Compound; Space group; Case; Functional; Remark; Result; experiment
CdGeN2; R3m; -; PBE; -; E_f 0.34 eV atom⁻¹; -
aluminum tantalum oxide AlTaO4; I-4m2; -; MACE-MPA-0 (machine-learned potential); -; E_f -3.04 eV atom⁻¹; -
barium strontium zirconium oxide BaSrZr2O6; P4/mmm; at a pressure of 6 GPa; LDA (VWN); -; computed minimum direct energy gap 3.291 eV; -
wurtzite InAs; -; -; GFN1-xTB (tight binding); -; minimum optical phonon frequency ω_min at the Γ point (imaginary modes negative) 14.89 cm^-1; -
cubic CsPbF3; Pm-3m; -1.5% biaxial strain in the (001) plane; PBE; -; "crystallographic density Dx 5.733 g cm⁻³; average nearest-neighbour interatomic distance 2.624 Å; shortest Cs nearest-neighbour distance 3.413 Å; d_max from Cs to its first coordination shell 3.452 Å; εzz (z normal to the (001) plane) 0.742 %"; unstrained CsPbF3 (Pm-3m): density 6 g/cm³
Pb4Te3Se; P-43m; -; r²SCAN+D3(BJ); doubtful: it includes the strain energy of another functional's geometry; E_f -0.25 eV atom⁻¹; -
NiTi2S2Se2; Cm; -3% uniaxial strain along [100], other dimensions held; GFN1-xTB (tight binding); doubtful: it relaxed to a cell whose proportions differ from the given one's by over 8%; "average DOS within approximately ±0.2 eV of the Fermi level 1.690 states/eV per atom; elastic strain energy 3.982 meV per atom; uniaxial tensile stress (negative in compression) -3.229 GPa"; -
HfTaSSe3; -; 2D sheet, ε_biax = +0.8% in plane; PBEsol; -; "average nearest-neighbour interatomic distance 2.540 Å; z_max − z_min of the atomic positions 3.241 Å; shortest S nearest-neighbour distance 2.463 Å; d_max from S to its first coordination shell 2.514 Å"; -
titanium oxide TiO2; Pnma; -1.5% (001) biaxial strain; Buckingham (force field); doubtful: it relaxed to a cell whose proportions differ from the given one's by over 8%; atomic volume 16.9 Å³ per atom; unstrained TiO2 (P42/mnm): volume 10.41 Å³/atom (diffraction)
magnesium zinc oxide Mg2ZnO3; P-3m1; +1.6% uniaxial deformation along [0001]; r²SCAN+D4; without LO-TO splitting; highest Γ-point phonon frequency 634 cm^-1; -
indium gallium aluminum oxide In2GaAlO6; Cm; -3.6% (100) biaxial strain; r2SCAN; -; "d_max from Al to its first coordination shell 1.818 Å; εzz (z normal to the (100) plane) 4.085 %"; -
Ag2ClBr; R-3m; -; PBE; -; computed energy band gap 0.72 eV; -